Simulation summary

Ag1 Al1 S2 (space group P3m1) was studied in DD-RSH-CAM, where its calculated minimum direct energy gap equals 3.074 eV. In the lab, Ag1 Al1 S2 (I-42d) shows a band gap of 3.13 eV (single crystal, room-temperature gap).
Hg3Zn2CdSe3Te3 (space group Cm) was studied in hybrid DFT (HSE06), where its calculated minimum direct energy gap equals 0.436 eV.
C6H2Ga2Cl2O4 (space group P-1) (+0.8% uniaxial strain along [100]) was studied in r2SCAN+D3(BJ), where its calculated minimum direct energy gap equals 1.581 eV.
Heusler MnCo₂Si ((001) biaxial strain, ε = +1.6%) was studied in PET-OMat-S (machine-learned potential), where its atomic volume equals 11 Å³ per atom. Experiment gives unstrained MnCo2Si (Fm-3m) a volume of 11.09 Å³/atom (diffraction).